How well do first-principles methods describe CsK2ScP2O8 (P-3m1)?

Lattice constant a
- expt.: 5.484 Å (glaserite type)
- expt.: 5.484 Å (293 K, diffraction)
- calculated, r2SCAN: 5.507 Å
- calculated, HSE06: 5.501 Å

Volume
- expt.: 14.72 Å³/atom (293 K, diffraction)
- calculated, vdW-DF2: 15.5 Å³/atom
- calculated, vdW-DF3-opt1: 14.44 Å³/atom
- calculated, PBEsol: 14.59 Å³/atom
- calculated, HSEsol: 14.4 Å³/atom
- calculated, LDA: 13.95 Å³/atom
- calculated, HSE12: 14.82 Å³/atom
- calculated, r2SCAN: 14.75 Å³/atom
- calculated, r2SCAN+D3(BJ)-ATM: 14.58 Å³/atom
- calculated, HSE06: 14.93 Å³/atom
- calculated, SevenNet-l3i5 (machine-learned potential): 15.35 Å³/atom
- calculated, PET-OMAD-S (machine-learned potential): 14.61 Å³/atom
- calculated, r2SCAN+rVV10: 14.48 Å³/atom

Lattice constant c
- expt.: 7.916 Å (293 K, diffraction)
- expt.: 7.916 Å (glaserite type)
- calculated, r2SCAN: 7.86 Å
- calculated, HSE06: 7.981 Å